Calculated properties

With GGA-PBE, we obtain for Ti6GaPb (P-6m2) (at 4 GPa) a relative change in volume ΔV/V0 of -3.272 %.
Calculations on cubic Ag3Ta (No. 221) (-1.5% [111] uniaxial strain) with rev-vdW-DF2 yield a density of states within about 0.2 eV of the Fermi energy of 1.888 states/eV per atom.
Calculations on ZrHfSiO6 (P2) (+4.5% uniaxial strain along [010], other dimensions held) with GGA-PBEsol yield an applied uniaxial stress (σ > 0 for tension) of 5.067 GPa.
With GFN1-xTB (tight binding), we obtain for trigonal W4S7Se (No. 156) ((0001) in-plane biaxial strain of +2.4%) a computed lowest direct band-gap energy E_dir of 1.143 eV.
With rev-vdW-DF2, we obtain for GeSiO4 (P321) a computed lowest direct band-gap energy E_dir of 3.924 eV.
With r²SCAN+rVV10, we obtain for monoclinic SbNiS3 (No. 12) an atomic volume of 19.2 Å³/atom.
Calculations on rhombohedral Ga2TeSe (No. 160) (pressure: 4 GPa) with SevenNet-0+D3(BJ) (machine-learned potential) yield a lowest zone-centre optic mode frequency (negative when imaginary) of 30.02 1/cm.
Calculations on tetragonal InLaN2 (No. 123) (pressure: 12 GPa) with PBEsol+D3 (remark: doubtful) yield a mean carrier speed at the Fermi energy of 3.381 10⁵ m/s.
With optB88-vdW, we obtain for tetragonal Pb2CGe (No. 115) a C33 of 56.51 GPa, a C44 of 24.42 GPa, a Voigt-Reuss-Hill Poisson ratio ν_VRH of 0.322, a longitudinal sound velocity vl (polycrystalline) of 3.014 km/s, a S-wave velocity of the polycrystalline material of 1.545 km/s and an elastic Debye temperature θD of 172.4 K.
With GGA-PBE, we obtain for trigonal ZnHgTe2 (No. 156) ((0001) in-plane biaxial strain of +1.5%) a strain perpendicular to the (0001) plane of -0.861 %.
With PET-OMat-S+D3(BJ) (machine-learned potential), we obtain for trigonal Pd3P2S8 (No. 164) ((0001) in-plane biaxial strain of -0.5%) a strain energy Es of 0.100 meV atom⁻¹ and a mean in-plane normal stress in the tension-positive convention of -0.151 GPa.
With HSEsol, we obtain for Pb3ZrTi2O9 (Pmm2) a computed lowest direct band-gap energy E_dir of 3.576 eV.
With SevenNet-l3i5 (machine-learned potential), we obtain for rhombohedral Nb3TaN4 (No. 166) (pressure: 8 GPa) an atomic volume of 10.7 Å³/atom.
Calculations on InAl2As3 (I-4m2) with PBE0@PBE yield a computed bandgap of 2.41 eV.
Calculations on HfSi3C2Ge2 (P3m1) with DFT-LDA yield an E_f of 0.12 eV per atom.
Calculations on a sheet of ZrTiSe4 (-0.5% biaxial strain in its plane) with GGA-PBE yield a density of states within about 0.2 eV of the Fermi energy of 0.178 states/eV per atom.
With PBE+D3(BJ), we obtain for cubic Al4AsSb3 (No. 215) a harmonic mean of the directional hole effective masses of 0.183 m₀, an arithmetic mean of the Voigt and Reuss shear moduli of 30.72 GPa, a polycrystalline Young's modulus (Hill) of 78.35 GPa, a C11 of 86.30 GPa and a C12 of 44.04 GPa.
With MACE-MPA-0 (machine-learned potential), we obtain for cubic GaV6Si (No. 200) ((001) in-plane biaxial strain of -1.5%) a strain energy Es of 4.832 meV atom⁻¹ and a mean in-plane normal stress in the tension-positive convention of -4.168 GPa.
With GGA-PBEsol, we obtain for orthorhombic VNbN2 (No. 25) (-1.5% [100] uniaxial strain) a density of states within about 0.4 eV of the Fermi energy of 0.184 states/eV per atom, a strain energy Es of 3.661 meV atom⁻¹ and an applied uniaxial stress (σ > 0 for tension) of -8.269 GPa.
Calculations on hcp Ni (P63/mmc) (+1.5% biaxial strain in the (0001) plane) with GGA-PBEsol yield a density of states within about 0.2 eV of the Fermi energy of 2.065 states/eV per atom, a spin polarization near the Fermi level of -83.32 %, a maximum site-projected spin moment of 0.646 μB, a strain energy Es of 5.815 meV atom⁻¹ and a mean in-plane normal stress in the tension-positive convention of 5.785 GPa. In the lab, unstrained Ni (Fm-3m) shows an ordered moment of 0.6 μB (for Ni, reduced to saturation at 0 K).
Calculations on Nb3Pt3SnGeSi2 (Pm) with PET-OMat-S (machine-learned potential) (remark: doubtful: it relaxed to a cell whose proportions differ from the given one's by over 8%; without LO-TO splitting) yield a highest phonon wavenumber at q = 0 (without LO–TO splitting) of 410 1/cm.
With GGA-PBE, we obtain for rhombohedral ZrSiC2 (No. 160) (+4.5% (0001) biaxial strain, out-of-plane dimension fixed) a strain energy Es of 53.69 meV atom⁻¹ and a mean in-plane normal stress in the tension-positive convention of 12.93 GPa.
Calculations on cubic perovskite TiBaO3 ((001) in-plane biaxial strain of +3%) with GGA-PBE yield a computed bandgap of 1.58 eV. Measurements on unstrained TiBaO3 (Pm-3m) find a band gap of 3.41 eV (thermal gap from high-temperature equilibrium conductivity (above 600 C), conductivity minimum vs PO2).
Calculations on tetragonal Al2GaInN4 (No. 111) (applied [110]–[001] shear of +6.75%) with GGA-PBE yield a strain energy Es of 21.79 meV atom⁻¹ and a shear component of the stress tensor of 8.552 GPa.